First-principles data

With HSE06@PBE, we obtain for BaCP2 in R-3m, rhombohedral a calculated min. direct gap of 1.257 eV. With PBE0@PBE, we obtain for an atomically thin sheet of ordered W0.5Mo0.5Se2 in Cm, monoclinic (1L) a calculated min. direct gap of 2.779 eV. In experiments on bulk W0.5Mo0.5Se2 (alloy, P63/mmc), the smallest direct gap is 1.56 eV (optical absorption at room temperature).